SnWS₂TeSe (P3m1, trigonal), neutral antisite tellurium on the tin sublattice, supercell of 24 atoms by rev-vdW-DF2 => N(E) within ~0.4 eV of EF 0.195 states/eV per atom
intermetallic CoCuAl (I4mm, tetragonal) by MACE-MPA-0 (machine-learned potential) => formation energy from the elements -0.21 eV atom⁻¹
Ga4AlAs5 (I-4) by PET-OMat-S (machine-learned potential) => bulk modulus B0 61 GPa
tungsten titanium nitride (WTiN₂) (P-3m1, trigonal), (10-10) slab, film thickness 7.3 Å by PBE => electron work function 4.33 eV
B₂NP (R3m, rhombohedral), neutral antisite boron on the phosphorus sublattice, vs. pure elements, 28 atoms/cell by PET-OMat-S (machine-learned potential) => formation enthalpy 1.13 eV
Ga₂TeSe (P-3m1, trigonal), sheet, 2 layers thick by vdW-DF-cx => VBM depth below vacuum 4.97 eV
ScSi₂TaO₈ (I-4m2, tetragonal), antimony replacing silicon (site 1 of 2), 1-in-6 replacement by MACE-MPA-0+D3(BJ) (machine-learned potential) => substitution energy E_sub 6.57 eV
InBiSb₆Te₁₂ (Pm, monoclinic) by PBE+D3(BJ) => formation energy from the elements -0.15 eV atom⁻¹
nickel silicide (NiSi) (Pmmn, orthorhombic), (010) slab, film thickness 11.4 Å by PBEsol => N(E) within ~0.2 eV of EF 0.344 states/eV per atom
manganese iron nickel boride (MnFe₂NiB₂) (Fmm2, orthorhombic), copper replacing manganese, 1-in-6 replacement by LDA (remark: doubtful: it includes the strain energy of another functional's geometry) => substitution energy E_sub 0.67 eV
In₃Al₂P₄As (Cm, monoclinic) by PBEsol => computed widest DOS gap near the Fermi level EF 1.115 eV, computed occupied-unoccupied gap 1.115 eV
Nb₆O₃SiC₂ (C2, monoclinic) by PBEsol => V/N 11.9 Å³ per atom
iridium telluride (IrTe₂) (C2/m, monoclinic), (010) slab, film thickness 4.0 Å by r2SCAN => N(E) within ~0.2 eV of EF 0.580 states/eV per atom
BN (F-43m), (110) surface, 5.1 Å film by GLLB-SC => computed direct gap Eg,dir 5.921 eV [experiment: BN (hexagonal (h-BN), P63/mmc): smallest direct gap 6.4 eV (film, 300 K, photocurrent spectroscopy)]
intermetallic TiW₂ (P-3m1, trigonal), (0001) slab, film thickness 13.7 Å by LDA => electron work function 3.80 eV
Bi₂Sb₂S₃Te₃ (Cm, monoclinic), (010) slab, film thickness 4.1 Å by PBE (remark: doubtful: it includes the strain energy of another functional's geometry) => surface formation energy 0.24 J m-2